DFT results

With PET-OMat-S (machine-learned potential), we obtain for rhombohedral In5N3Sb2 in R-3m a volume of 19.0 Å³ per atom. Calculations on hexagonal AgAu5 in P-62m with DFT-PBEsol yield a volume of 16.9 Å³ per atom. Calculations on hexagonal AlTi2 in P-62m with DFT-PBEsol yield a volume of 16.3 Å³ per atom. With optB86b-vdW, we obtain for RbCeS2 in R-3m (+2.4% uniaxial strain along [1-100]) a volume of 29.4 Å³ per atom. When unstrained RbCeS2 (R-3m) is measured, the volume is 29.77 Å³/atom (293 K, diffraction). With DFT-HSE06, we obtain for tetragonal Ga3B2Bi5 in I-4m2 a volume of 27.1 Å³ per atom. Calculations on SrCu2Al3 in P6/mmm with DFT-HSE06 yield a volume of 18.2 Å³ per atom. With optB86b-vdW, we obtain for tetragonal InSr2BaO in P4/mmm a volume of 29.2 Å³ per atom. Calculations on rhombohedral ZrS2 in R-3m with r²SCAN+D3(BJ) yield a volume of 23.3 Å³ per atom. With DFT (LDA), we obtain for orthorhombic Si2CN4 in Aea2 a volume of 13.1 Å³ per atom. Calculations on Y4Zr2C5N in Cm with DFT-PBEsol yield a volume of 14.5 Å³ per atom. Calculations on trigonal TiTaN2 in P31m with SevenNet-0 (machine-learned potential) yield a volume of 11.1 Å³ per atom. With optPBE-vdW, we obtain for monoclinic MoAs2 in C2/m (at 20 GPa) a volume of 15.6 Å³ per atom. Experimentally, MoAs2 (C2) at ambient pressure has a volume of 16.77 Å³/atom (diffraction). With SCAN, we obtain for hexagonal Ti2CSi in P63/mmc a volume of 12.8 Å³ per atom. Calculations on monoclinic Y6C2NO3 in C2/m (at 2 GPa) with DFT-HSE06 yield a volume of 14.6 Å³ per atom. Calculations on rhombohedral ordered In0.5Ga0.5As0.25P0.75 in R3m with DFT-HSE06 yield a volume of 23.9 Å³ per atom. Calculations on CdZn4Se4Te in R3m with r²SCAN+SOC yield a volume of 25.0 Å³ per atom. Calculations on tetragonal ZnO in I4cm (-4.5% biaxial strain in the (110) plane) with DFT-PBEsol yield a volume of 12.6 Å³ per atom. In the lab, unstrained ZnO (P63mc) shows a volume of 11.90 Å³/atom (293 K, diffraction). With r²SCAN+rVV10, we obtain for monoclinic Ni3Pt6CoFe2 in C2/m a volume of 13.3 Å³ per atom. With PET-OMAD-S (machine-learned potential), we obtain for monoclinic PbGa2HgCl4 in C2/m a volume of 26.3 Å³ per atom. Calculations on hexagonal WCoN2 in P63mc with DFT-PBEsol (remark: not the ground state) yield a volume of 10.0 Å³ per atom. Calculations on orthorhombic ordered Rb0.6Li0.4I in Immm with MACE-MPA-0 (machine-learned potential) (remark: doubtful: the cell's symmetry or starting geometry may have kept it from a lower structure) yield a volume of 40.0 Å³ per atom. With DFT-PBEsol, we obtain for tetragonal CdAu2SiTe4 in I-42m a volume of 30.2 Å³ per atom. With DFT-r2SCAN, we obtain for CsNaMoCl6 in P312 a volume of 34.2 Å³ per atom. Calculations on monoclinic TaVGe4 in C2/m with r²SCAN+SOC yield a volume of 15.3 Å³ per atom. Calculations on hexagonal GaMo2C in P-6m2 with mBEEF yield a volume of 12.8 Å³ per atom. With MACE-MPA-0 (machine-learned potential), we obtain for trigonal AsNO in P32 a volume of 14.7 Å³ per atom. With DFT (LDA), we obtain for monoclinic ordered Mg0.5Zn0.5SiAs2 in Pc a volume of 21.9 Å³ per atom. Calculations on La3In2 in I4/mmm with DFT (LDA) yield a volume of 29.2 Å³ per atom. With DFT-HSE06, we obtain for Zn2SnSeS3 in Cm a volume of 23.8 Å³ per atom. Calculations on LaRhPdAu in Pmmm with vdW-DF3-opt1 yield a volume of 18.5 Å³ per atom. Calculations on Ir2InSn in P4/mmm with DFT-r2SCAN yield a volume of 16.9 Å³ per atom. With DFT-PBEsol, we obtain for half-Heusler IrTaGe (+0.8% biaxial strain in the (110) plane) a volume of 17.8 Å³ per atom.